Computed values

At the HSE12s level, Ni<sub>Ag</sub> in orthorhombic AgCu<sub>2</sub>PS<sub>4</sub> (space group Pmn2<sub>1</sub>, no. 31) (1/4 substitution) shows a calculated largest E<sub>g</sub> near the Fermi energy of 2.292 eV, a calculated electronic gap between occupied and empty levels of 2.292 eV, a total spin magnetic moment of the cell of 1 μB and a largest local magnetic moment (spin contribution) of 0.961 μB.
At the HSE06 level, γ-GaSe (space group R3m) shows a calculated largest E<sub>g</sub> near the Fermi energy of 1.847 eV and a calculated electronic gap between occupied and empty levels of 1.847 eV. When it is measured, the band gap is 2.0 eV.
According to r2SCAN+rVV10, Sb<sub>Pb</sub> (site 1 of 4) in trigonal Pb<sub>4</sub>Sn<sub>2</sub>Se<sub>5</sub>Te (space group P3m1, no. 156) (1/12 substitution) has a calculated largest E<sub>g</sub> near the Fermi energy of 0.393 eV and a calculated electronic gap between occupied and empty levels of 0.000 eV.
According to HSE06, Re<sub>Ti</sub> in titanium dioxide-II (space group Pbcn, no. 60) (1/8 substitution) has a calculated largest E<sub>g</sub> near the Fermi energy of 2.015 eV, a calculated electronic gap between occupied and empty levels of 2.015 eV and a total spin magnetic moment of the cell of 3 μB. Experimentally, TiO2 (Pbcn) has a band gap of 3.18 eV (powder, nanostructure, valence-loss EELS and UV-VIS diffuse reflectance).
At the HISS level, a neutral Cl vacancy (2-fold site) in a sheet of AgAuCl4 (36-atom cell) shows a calculated largest E<sub>g</sub> near the Fermi energy of 2.528 eV, a calculated electronic gap between occupied and empty levels of 2.528 eV, a total spin magnetic moment of the cell of 1 μB and a largest local magnetic moment (spin contribution) of 0.429 μB.
According to DSH, trigonal YInSnBr<sub>6</sub> (space group P312, no. 149) has a calculated largest E<sub>g</sub> near the Fermi energy of 4.582 eV and a calculated electronic gap between occupied and empty levels of 4.582 eV.
At the PBEsol level, Bi<sub>Ti</sub> in rhombohedral NiCr<sub>2</sub>TiO<sub>6</sub> (space group R3, no. 146) (1/4 substitution) shows a calculated largest E<sub>g</sub> near the Fermi energy of 0.205 eV and a calculated electronic gap between occupied and empty levels of 0.191 eV.
At the BLYP level, monoclinic GeSi<sub>4</sub>C<sub>5</sub> (space group C2, no. 5) shows a calculated largest E<sub>g</sub> near the Fermi energy of 1.047 eV and a calculated electronic gap between occupied and empty levels of 1.047 eV.
According to OFR2, orthorhombic chromium arsenate (space group Pnma, no. 62) has a calculated largest E<sub>g</sub> near the Fermi energy of 1.407 eV and a calculated electronic gap between occupied and empty levels of 1.407 eV.
According to HSE06, cubic BaZrO3 (space group Pm-3m) has a calculated largest E<sub>g</sub> near the Fermi energy of 4.716 eV and a calculated electronic gap between occupied and empty levels of 4.716 eV. As measured, it has a band gap of 5.02 eV (powder, diffuse reflectance).
According to HSE06, V<sub>Zn</sub> (q = 0) in monoclinic Fr<sub>2</sub>ZnTe<sub>2</sub> (space group C2/c, no. 15) (30 atoms per supercell) has a calculated largest E<sub>g</sub> near the Fermi energy of 1.503 eV, a calculated electronic gap between occupied and empty levels of 0.702 eV, a total spin magnetic moment of the cell of 2 μB and a largest local magnetic moment (spin contribution) of 0.270 μB.
At the HSE06 level, monoclinic Sr<sub>3</sub>Ga<sub>2</sub>As<sub>4</sub> (space group C2/c, no. 15) shows a calculated largest E<sub>g</sub> near the Fermi energy of 1.354 eV and a calculated electronic gap between occupied and empty levels of 1.354 eV.